First-principles data

[SevenNet-0+D3(BJ) (machine-learned potential)] CuAu-ordered Al0.5Ga0.5As (space group P-4m2), +1.5% biaxial strain in the (110) plane: cell volume per atom = 23 Å^3/atom
[HSE06@PBE] SiO2 (space group P6222), -0.75% biaxial strain in the (10-10) plane: calculated energy band gap = 7.5 eV; vs expt.: unstrained SiO2 (amorphous, fused silica): band gap = 8.9 eV
[HSE03] PbTi2SnO6 (space group P4/mmm): calculated minimum direct energy gap = 2.082 eV
[PET-OMat-S (machine-learned potential)] ZrNbTi2Si4 (space group Pmm2), at 2.5 GPa: cell volume per atom = 16 Å^3/atom
[PBE+D3(BJ)] Sb2Te3, two-dimensional (2D) nanosheet, +0.5% biaxial strain in its plane: ionization energy = 4.9 eV
[SCAN] SrIn2P2 (space group P6_3/mmc), +3% uniaxial strain along [0001]: hole conductivity effective mass (directional harmonic mean) = 0.155 m₀
[PBEsol] W2MoS9 (space group Cmmm): cell volume per atom = 27 Å^3/atom
[PBEsol] HfFe2 (space group Fd-3m): calculated density = 11.70 g cm⁻³, average distance from each atom to its closest neighbor = 2.582 angstrom, lattice parameter a = 6.906 angstrom, ⟨d_NN⟩ (Hf site, 16-fold coordination) = 2.895 angstrom; vs expt.: a = 7.02 Å
[LAK] TiO2-II, +1.6% uniaxial strain along [001]: cell volume per atom = 11 Å^3/atom; vs expt.: unstrained TiO2 (P42/mnm): volume = 10.38 Å³/atom (diffraction)
[PBEsol] AlAs, +2.25% shear strain between [110] and [001]: average distance from each atom to its closest neighbor = 2.450 angstrom, shortest As nearest-neighbour distance = 2.450 angstrom, longest As bond length in the first coordination shell = 2.471 angstrom
[PBE+D3] GaAl6PAs6 (space group Imm2): hole conductivity effective mass (directional harmonic mean) = 0.250 m₀
[r2SCAN] CrMn2AsO7 (space group Cm): maximum spin magnetic moment on a single atom = 4.260 μ_B
[LAK] BiSb3S6 (space group R3m) (remark: doubtful: it includes the strain energy of another functional's geometry): E_f = -0.2 eV atom⁻¹
[r²SCAN+rVV10] K (space group Fm-3m): cell volume per atom = 75 Å^3/atom; vs expt.: K (Im-3m): volume = 72.23 Å³/atom (78 K, diffraction)
[LDA] 1T-TiSe2 (space group P-3m1), +1.5% biaxial strain in the (0001) plane (remark: without LO-TO splitting): highest Γ-point phonon frequency = 305 cm^-1
[PBE] Ga4As3Sb (space group Cm) (remark: doubtful: it includes the strain energy of another functional's geometry): E_f = -0.3 eV atom⁻¹